| compound | space group | system | method | remark | result | expt. |
|---|---|---|---|---|---|---|
| delafossite LaCuO2 | R-3m | - | GGA-PBEsol | - | volume per atom 17.7 Å^3/atom | volume = 18.10 Å³/atom (diffraction) |
| AlSb | - | under 2 GPa pressure | GGA-PBEsol | without LO-TO splitting | highest phonon wavenumber at q = 0 (without LO–TO splitting) 324 cm^-1 | AlSb (F-43m) at ambient pressure: highest zone-centre phonon = 319 cm⁻¹ (infrared reststrahlen reflectivity) |
| delta′-NbN | P63/mmc | - | GGA-PBEsol | - | lowest Γ-point phonon frequency excluding acoustic modes (imaginary reported as negative) 176.0 cm^-1; 300 K lattice-scattering resistivity in the basal plane 15.83 μΩ-cm; c-axis electron-phonon resistivity at room temperature 12.93 μΩ-cm; e-ph coupling constant 0.187; mean free path le of conduction electrons at room temperature 15.46 nm | NbN (Fm-3m): electron–phonon coupling constant = 0.906 (by McMillan's formula); NbN (fcc, Fm-3m): resistivity = 78 μΩ cm; NbN (phase not stated): resistivity = 78 μΩ cm |
| Rh | - | under 10 GPa pressure | GGA-PBEsol | - | cell parameter a 3.744 Å; density ρ 13.02 g/cc; mean nearest-neighbour distance 2.647 Å; shortest Rh–X distance (X in the first shell) 2.647 Å; longest Rh bond length in the first coordination shell 2.647 Å; volume change -3.060 % | Rh (fcc, Fm-3m) at ambient pressure: a = 3.797 Å (293 K), density = 12420 kg/m³ |